First-principles data

Crystal; Symmetry; System; Functional; Result; experiment
ordered GeSe0.5Te0.5; #8; Cm ordering, 39% unlike pairs; LDA; computed bandgap 0.21 eV; -
hexagonal tungsten mononitride; #187; +1.5% [11-20] uniaxial strain; PBEsol; volume 10.1 Å3/atom; unstrained WN (P-6m2): volume 10.23 Å³/atom (diffraction)